r²SCAN predicts that monoclinic copper germanium sulfide ([001], [010] shear strain component = +3.38%) has a theoretical band gap of 0.44 eV. Measurements on unstrained Cu2GeS3 (Cc) find a band gap of 1.65 eV (powder, 295 K, quantum-efficiency edge).

r2SCAN0 predicts that Sr3Mg2P4 (space group C2/m) (+1% biaxial strain in the (100) plane) (remark: doubtful) has a theoretical band gap of 1.37 eV.

r²SCAN gives Co5Cu2Al7 (space group #65) a theoretical band gap of 0.00 eV.

HSE03 predicts that FeMg6Ge2 (space group #189) (-1.5% isotropic strain within the (11-20) plane) has a theoretical band gap of 0.00 eV.

M11 predicts that ZnSc2GeN4 (space group I-42m) has a theoretical band gap of 8.58 eV.

LDA predicts that C8H26Al2N4 (space group #2) (+2% biaxial strain in (001), no Poisson relaxation) has a theoretical band gap of 3.41 eV.

MS0 predicts that Nb2Mo5 (space group #166) has a theoretical band gap of 0.00 eV.

evGW0@r2SCAN predicts that SbS2 (space group #12) has a theoretical band gap of 1.65 eV.